Computed values

Y3O4Br in Cmcm by GW (G₀W₀@r²SCAN) => calculated band gap 6.3 eV
cubic K2PdPtBr6 (potassium palladium platinum bromide) in Fm-3m by DFT-HSE06 => calculated band gap 0.0 eV
cubic MgCr2Te4 (magnesium chromium telluride) in Fd-3m by DFT-HSE06 => calculated band gap 0.6 eV
triclinic C7H6N6O6 in P-1 by DFT-HSE06 => calculated band gap 2.7 eV
orthorhombic NiV2Se5 (nickel vanadium selenide) in Cmcm by r²SCAN+rVV10 => calculated band gap 0.0 eV
rhombohedral La-Pd-Cu compound La3Pd7Cu2 in R-3m by DFT-r2SCAN => calculated band gap 0.0 eV
C10H18AgN3O6 in P-1 by DFT-HSE06 => calculated band gap 2.0 eV
monoclinic lithium vanadium oxyfluoride in C2/m by DFT-HSE06 => calculated band gap 2.5 eV
tetragonal Ni-Ir compound NiIr in P4/nmm by DFT-r2SCAN => calculated band gap 0.0 eV
rhombohedral SrPb3Br8 (strontium lead bromide) in R-3m by r²SCAN+rVV10 => calculated band gap 3.2 eV
cubic Ti-Fe-Co-Ga compound TiFeCoGa in F-43m by DFT-HSE06 => calculated band gap 1.0 eV
monoclinic Ba-Sn-Bi compound Ba3Sn2Bi2 in C2/m by DFT-HSE06 => calculated band gap 0.0 eV
triclinic niobium dioxide fluoride in P-1 by DFT-HSE06 => calculated band gap 2.8 eV; vs lab value: NbO2F (alloy, Pm-3m): band gap = 3.1 eV (diffuse reflectance)
cubic W3Pt2N (tungsten platinum nitride) in P4_132 by DFT-r2SCAN => calculated band gap 0.0 eV
monoclinic Pr2(CN2)3 in C2/m by DFT-HSE06 (remark: 4f levels left out) => calculated band gap 3.6 eV
rhombohedral Fr3Rb5H8 (francium rubidium hydride) in R-3m by DFT-HSE06 => calculated band gap 3.0 eV
Cu3Ti3NbO12 in R-3 by DFT-HSE06 => calculated band gap 0.8 eV
triclinic InPuSn2Cl8 (indium plutonium tin chloride) in P-1 by r²SCAN+rVV10 => calculated band gap 1.1 eV
hexagonal K3ScSi2O7 in P6_3/mmc by GW (G₀W₀@r²SCAN) => calculated band gap 6.4 eV
BaZnSi in C2/m by DFT-HSE06 => calculated band gap 0.0 eV
tetragonal Ba2TiSi2O8 in P4bm by GW (G₀W₀@r²SCAN) => calculated band gap 7.1 eV
Ba2TiVO6 in I4/mmm by DFT-HSE06 => calculated band gap 2.0 eV
orthorhombic Mn5Sb2 (manganese antimonide) in Ibam by DFT-r2SCAN => calculated band gap 0.0 eV
orthorhombic CsKBeH4 (cesium potassium beryllium hydride) in Cmcm by DFT-HSE06 => calculated band gap 5.0 eV